Calculated properties

With DFT-PBEsol, we obtain for rhombohedral NaRhF6 (R-3) (+1% biaxial strain in the (0001) plane) (remark: doubtful: the cell may not be fully relaxed) a volume of 14.9 Å³ per atom. With DFT-r2SCAN, we obtain for hexagonal LuCo3CuC (P6/mmm) a formation energy of -0.14 eV per atom. With DFT-r2SCAN, we obtain for tetragonal Ba2Pd4Sn3Bi (P-4m2) a density of states within about 0.2 eV of the Fermi level of 0.559 states/eV per atom. With r²SCAN+D3(BJ), we obtain for trigonal Bi4As2Se3 (P-3m1) a hole mass (harmonic mean over directions) of 0.252 m_e. Calculations on tetragonal WC (I41/amd) (on the lattice of WB) with DFT-r2SCAN yield a mean distance to the nearest neighbour of 2.039 Å and a mean distance from the C site to its 2 nearest neighbours of 2.128 Å. With r²SCAN+D3(BJ), we obtain for hexagonal RuI3 (P63/mcm) (+4.5% shear strain between [0001] and [1-100]) a density of states within about 0.2 eV of the Fermi level of 0.959 states/eV per atom, an energy relative to the unstrained cell of 1.075 meV/atom and a shear stress of 0.247 GPa. With DFT-r2SCAN, we obtain for monoclinic Ga2Si2O7 (C2/m) (-3.6% uniaxial strain along [001]) a lattice constant a of 6.290 Å, a lattice constant b of 8.231 Å, a lattice constant c of 4.500 Å, a density of 4.521 g/cm³, a mean distance to the nearest neighbour of 1.672 Å and a shortest distance from Si to its first shell of neighbours of 1.582 Å. With SevenNet-0 (machine-learned potential), we obtain for monoclinic Pb2Sn2HgS5 (Cm) (Cm order with 50% unlike pairs) a volume of 26.6 Å³ per atom. With DFT-HSE06, we obtain for rhombohedral BaCu4P2 (R-3m) (-1% biaxial strain in the (0001) plane) a density of states within about 0.2 eV of the Fermi level of 0.151 states/eV per atom. Calculations on monoclinic OsS2Br12 (C2/m) (at 1 GPa) with HISS yield a net magnetic moment of 0.13 μB per atom. When unstrained TaP (I41md) is measured, the band gap is 0 eV (metallic, no gap). With DFT-HSE06, we obtain for tetragonal TaP (I41md) (+2% uniaxial strain along [001]) a calculated band gap of 0.00 eV. With PBEsol+U, we obtain for cubic GdSn (Pm-3m) a volume of 26.6 Å³ per atom. With DFT-PBEsol, we obtain for monoclinic Sr2SnH8 (C2/m) (remark: doubtful) a hole mass (harmonic mean over directions) of 3.353 m_e. With PET-OMat-S (machine-learned potential), we obtain for tetragonal Nb8Mn (I4/mmm) a formation energy of 0.00 eV per atom. Calculations on trigonal Y2Pt3PdAl2 (P3m1) (-0.5% uniaxial strain along [0001]) with DFT-PBEsol yield a volume of 18.2 Å³ per atom. Calculations on BaSrAg2Au2Sn2Se8 (P2) with DFT-r2SCAN yield a volume of 28.6 Å³ per atom. With DFT-HSE06, we obtain for tetragonal Cs2N3I (P4/mbm) (on the lattice of Cs2N3Br) a calculated smallest direct gap of 5.268 eV and a hole mass (harmonic mean over directions) of 1.087 m_e. With SevenNet-l3i5 (machine-learned potential), we obtain for orthorhombic V11Mo (Immm) a bulk modulus of 183 GPa. Calculations on orthorhombic C8O4S2 (Pnnm) (on the lattice of C8O4Se2) with rVV10 yield a hole mass (harmonic mean over directions) of 1.456 m_e. Calculations on VPt2S2Se4 (P-3m1) (spins ferromagnetic) with LDA (VWN) yield a calculated band gap of 0.00 eV. When C (P63/mmc) is measured, the volume is 5.56 Å³/atom (diffraction). With PET-MAD-S 1.6 (machine-learned potential), we obtain for lonsdaleite (C) a volume of 5.7 Å³ per atom. With DFT-PBEsol, we obtain for orthorhombic WCrFe (Imma) a volume of 12.2 Å³ per atom. With DFT-PBEsol, we obtain for tetragonal Sc5SiTe4 (I4/m) a volume of 23.6 Å³ per atom. With DFT (LDA), we obtain for trigonal PbTa5C3Ge3 (P3m1) (remark: doubtful: it includes the strain energy of another functional's geometry) a formation energy of 0.26 eV per atom.